DFT results

magnesium fluoride (Pbcn, #60)
functional: PBEsol
volume per atom: 10.8 Å³/atom
experiment: MgF2 (P42/mnm): volume 10.87 Å³/atom (diffraction)

cubic aluminum antimonide, ε_biax = -4.5% in the (001) plane
functional: SevenNet-l3i5+D3(BJ) (machine-learned potential)
volume per atom: 28.3 Å³/atom
experiment: unstrained AlSb (F-43m): volume 28.86 Å³/atom (diffraction)

BaO6SrZr2 (Amm2, #38), ε_biax = +2.4% in the (100) plane
functional: rigid-ion Morse (force field)
remark: doubtful
volume per atom: 15.2 Å³/atom

O6Ti2Zr (C222, #21), at p = 1.5 GPa
functional: PET-OMat-S+D3(BJ) (machine-learned potential)
volume per atom: 21.2 Å³/atom

NaNbSeS (P-6m2), -1.5% uniaxial strain along [0001]
functional: LDA
volume per atom: 17.9 Å³/atom

GePtRuSi (P21, #4)
functional: PET-OMat-S (machine-learned potential)
volume per atom: 14.4 Å³/atom

L10 MnPt
functional: PBEsol
volume per atom: 13.9 Å³/atom
experiment: volume 13.79 Å³/atom (diffraction)

Co2Fe2Ni3Pt (P4mm, #99), -3% [001] uniaxial strain
functional: EAM (force field)
volume per atom: 11.4 Å³/atom

Ag3In8Ni (C2, #5), -1% [001] uniaxial strain
functional: PBEsol
volume per atom: 20.7 Å³/atom

Fe7Si4 (P-6m2, #187)
functional: PET-OMat-S (machine-learned potential)
volume per atom: 11.8 Å³/atom

GeO4Sn3 (Cm, #8)
functional: LDA
volume per atom: 16.0 Å³/atom

Bi2SSb2Se3Te2 (Cm, #8)
functional: PET-OMAD-S+D3(BJ) (machine-learned potential)
volume per atom: 26.8 Å³/atom

gallium(II) sulfide (R3m, #160), +2.4% [0001] uniaxial strain
functional: PBEsol+D3(BJ)
volume per atom: 20.9 Å³/atom
experiment: unstrained GaS (P63/mmc): volume 21.57 Å³/atom (diffraction)

Br3Cl3Cs2Ge2 (Cm, #8), at p = 2 GPa
functional: PET-OMat-S (machine-learned potential)
volume per atom: 31.7 Å³/atom

Cd2Se2TeZn (P3m1, #156)
functional: PET-OMAD-S (machine-learned potential)
volume per atom: 28.1 Å³/atom

gamma-germanium telluride
functional: rev-vdW-DF2
volume per atom: 27.0 Å³/atom
experiment: GeTe (Fm-3m): volume 26.81 Å³/atom (diffraction)